Task: estimate the DFT-r2SCAN result for TaV (space group Pm-3m).
Answer: density of states N(E) averaged over approximately EF ± 0.2 eV 1.624 states/eV per atom, Fermi velocity averaged over the Fermi surface 4.411 10⁵ m/s, directionally averaged bare plasma frequency 8.163 eV and mean ρ0 × λ over crystal directions 3.975 10⁻¹⁶ Ω m²

Task: estimate the DFT-PBEsol result for AlWRuC (space group P-6m2).
Answer: density of states N(E) averaged over approximately EF ± 0.2 eV 0.501 states/eV per atom, GH 102.6 GPa, E_VRH 271.9 GPa, second-order elastic constant C11 435.8 GPa, second-order elastic constant C12 159.5 GPa and second-order elastic constant C13 166.7 GPa

Q: What does DFT (LDA) give for Mo3 Nb1 (space group P4/mmm, no. 123)?
A: The density of states N(E) averaged over approximately EF ± 0.2 eV is 0.503 states/eV per atom and the Fermi velocity averaged over the Fermi surface is 7.275 10⁵ m/s.

Task: estimate the RPBE result for fcc Ir (space group Fm-3m).
Answer: density of states N(E) averaged over approximately EF ± 0.2 eV 0.983 states/eV per atom, Fermi velocity averaged over the Fermi surface 7.471 10⁵ m/s, directionally averaged bare plasma frequency 10.29 eV and mean ρ0 × λ over crystal directions 3.778 10⁻¹⁶ Ω m²
Experimentally, Ir (Fm-3m) has a product of resistivity and mean free path of 3.8 10⁻¹⁶ Ω m² (film, 295 K, by Fuchs' model, Fuchs-Sondheimer fit of resistivity against thickness).

Q: What does DFT-r2SCAN give for CaZn2Sb2 (space group P-3m1) (+2% biaxial strain in the (0001) plane, other dimensions held) (remark: doubtful)?
A: The density of states N(E) averaged over approximately EF ± 0.2 eV is 0.023 states/eV per atom.

Task: estimate the DFT-PBE result for Mo1 Nb1 Ta1 (space group I4mm, no. 107).
Answer: density of states N(E) averaged over approximately EF ± 0.2 eV 0.934 states/eV per atom and Fermi velocity averaged over the Fermi surface 4.977 10⁵ m/s

Q: What does DFT-PBE give for AlB2-type titanium diboride (space group P6/mmm, no. 191) (at 3 gigapascals)?
A: The density of states N(E) averaged over approximately EF ± 0.2 eV is 0.134 states/eV per atom, the directionally averaged bare plasma frequency is 3.567 eV, the bare in-plane plasma frequency ωp,ab is 3.668 eV, the c-axis Drude plasma frequency is 3.357 eV, the mean ρ0 × λ over crystal directions is 23.02 10⁻¹⁶ Ω m² and the bulk resistivity × MFP, basal plane is 20.97 10⁻¹⁶ Ω m².

Q: What does AM05+SOC give for sodium auride (NaAu) (space group Fd-3m, no. 227) (cell parameters taken from NaIn)?
A: The density of states N(E) averaged over approximately EF ± 0.2 eV is 0.357 states/eV per atom and the Fermi velocity averaged over the Fermi surface is 6.160 10⁵ m/s.

Q: What does DFT (LDA) give for C3 Hf2 Zr1 (space group I4/mmm, no. 139)?
A: The density of states N(E) averaged over approximately EF ± 0.2 eV is 0.133 states/eV per atom.

Q: What does DFT-PBEsol give for SrCd (space group Pm-3m) (+1.12% shear strain between [001] and [110])?
A: The density of states N(E) averaged over approximately EF ± 0.2 eV is 0.683 states/eV per atom, the Fermi velocity averaged over the Fermi surface is 5.764 10⁵ m/s, the elastic strain energy is 0.264 meV atom⁻¹ and the shear stress component is 0.246 GPa.

Q: What does PBE+D3(BJ) give for β-lithium aluminide?
A: The density of states N(E) averaged over approximately EF ± 0.2 eV is 0.170 states/eV per atom and the Fermi velocity averaged over the Fermi surface is 5.423 10⁵ m/s.

Q: What does PBE+rVV10L give for AgAl (space group Pmmn)?
A: The density of states N(E) averaged over approximately EF ± 0.2 eV is 0.243 states/eV per atom and the Fermi velocity averaged over the Fermi surface is 9.330 10⁵ m/s.

Task: estimate the LDA+SOC result for B1 titanium carbide.
Answer: density of states N(E) averaged over approximately EF ± 0.2 eV 0.149 states/eV per atom

Task: estimate the DFT-r2SCAN result for LaMg3 (space group Fm-3m).
Answer: density of states N(E) averaged over approximately EF ± 0.2 eV 0.457 states/eV per atom and Fermi velocity averaged over the Fermi surface 6.073 10⁵ m/s

Q: What does DFT-PBEsol give for B1 zirconium nitride (applied [110]–[001] shear of +0.75%)?
A: The density of states N(E) averaged over approximately EF ± 0.2 eV is 0.328 states/eV per atom, the Fermi velocity averaged over the Fermi surface is 10.27 10⁵ m/s, the directionally averaged bare plasma frequency is 8.919 eV, the mean ρ0 × λ over crystal directions is 6.534 10⁻¹⁶ Ω m², the elastic strain energy is 0.286 meV atom⁻¹ and the shear stress component is 0.950 GPa.
In the lab, ZrN (Fm-3m) shows a plasma energy of 8.07 eV (film, 295 K, Drude-Lorentz fit to published optical spectra).

Q: What does DFT-r2SCAN give for bcc potassium (at 3 gigapascals)?
A: The density of states N(E) averaged over approximately EF ± 0.2 eV is 0.629 states/eV per atom, the Fermi velocity averaged over the Fermi surface is 8.729 10⁵ m/s, the directionally averaged bare plasma frequency is 4.838 eV and the mean ρ0 × λ over crystal directions is 17.60 10⁻¹⁶ Ω m².
Measurements on K (Im-3m) at ambient pressure find a plasma energy of 3.94 eV (from optical plasma edge, core polarisation neglected).